Calculated properties

AM05 gives Ba3SrNi4O8 (space group Imm2, No. 44) (-0.5% uniaxial strain along [001]) (remark: doubtful: the gap is so narrow that the bands may be crossed or inverted) a calculated smallest direct gap of 0.190 eV.

TPSS predicts that Ag2HfSeO6 (space group R3, No. 146) (on the lattice of Ag2HfTeO6) (remark: doubtful: the gap is so narrow that the bands may be crossed or inverted) has a calculated smallest direct gap of 0.211 eV.

r²SCAN+D3(BJ) gives C4H8N10O8 (space group P-1, No. 2) (+3% biaxial strain in the (001) plane, other dimensions held) a calculated smallest direct gap of 2.967 eV.

evGW0@r²SCAN predicts that AgH4C2N3Se2 (space group P21/c, No. 14) has a calculated smallest direct gap of 3.759 eV.

GW (G0W0@HSE06) gives Al2SnSe (space group I-42d, No. 122) (at 4 GPa) a calculated smallest direct gap of 1.988 eV.

DFT-HSE06 predicts that BaBe2CdB2O6F2 (space group P-3, No. 147) (on the lattice of BaBe2ZnB2O6F2) has a calculated smallest direct gap of 6.917 eV.

DFT-HSE06 gives SnPd2SeS2 (space group C2/m, No. 12) (remark: doubtful: it relaxed to a cell whose proportions differ from the given one's by over 8%) a calculated smallest direct gap of 1.025 eV.

DFT (LDA) gives WCl3Br (space group C2/m, No. 12) (remark: doubtful: the gap is so narrow that the bands may be crossed or inverted) a calculated smallest direct gap of 0.248 eV.

HISS+SOC gives magnesium sulphide (space group P3m1, No. 156) a calculated smallest direct gap of 5.068 eV.

DFT-r2SCAN gives Ca2TeF2 (space group P-3m1, No. 164) (-1.5% biaxial strain in the (11-20) plane, other dimensions held) a calculated smallest direct gap of 1.918 eV.

DFT-HSE06 gives K2BaPtO4 (space group I-4m2, No. 119) (remark: doubtful: a missing or small moment may come from starting with too little spin, or none) a calculated smallest direct gap of 0.980 eV.

HSE06+D3 predicts that KSbI4 (space group C2/m, No. 12) has a calculated smallest direct gap of 2.244 eV.

M06-HF gives RbAlI4O12 (space group C2, No. 5) a calculated smallest direct gap of 11.00 eV.

CAM-B3LYP predicts that Cd3Mg3S2Se4 (space group P3m1, No. 156) (-1% uniaxial strain along [11-20]) has a calculated smallest direct gap of 4.847 eV.

DFT-PBEsol gives Al4ZrTi2O12 (space group R-3, No. 148) (+3% uniaxial strain along [11-20]) a calculated smallest direct gap of 3.187 eV.

DFT-HSE06 predicts that Mo2CrSi6 (space group C222, No. 21) has a calculated smallest direct gap of 0.864 eV.

DFT-HSE06 predicts that InZnI3 (space group C2/m, No. 12) has a calculated smallest direct gap of 3.390 eV.

evGW0@r²SCAN predicts that PbMgSe2 (space group Amm2, No. 38) has a calculated smallest direct gap of 1.667 eV.

DFT-r2SCAN predicts that Zn5HgSe3Te3 (space group P3m1, No. 156) has a calculated smallest direct gap of 0.728 eV.

HSE06@PBE gives MgZn2O3 (space group I-4m2, No. 119) a calculated smallest direct gap of 3.237 eV. As measured, MgZn2O3 (alloy, P63mc) has a band gap of 3.99 eV (film, optical transmission).

evGW0@PBEsol gives K2CdGeTe4 (space group I-42m, No. 121) a calculated smallest direct gap of 1.868 eV.

M05 predicts that tetradymite-type Sb2SeTe2 (+5.4% shear strain between [1-100] and [0001]) has a calculated smallest direct gap of 1.084 eV. In experiments on unstrained Sb2SeTe2 (R-3m), the band gap is 0.34 eV (296 K, optical transmission).

HSE06+D3(BJ) gives sulphur (space group C2/c, No. 15) a calculated smallest direct gap of 2.980 eV.

sX-LDA gives Si2CP4 (space group Aea2, No. 41) a calculated smallest direct gap of 0.930 eV.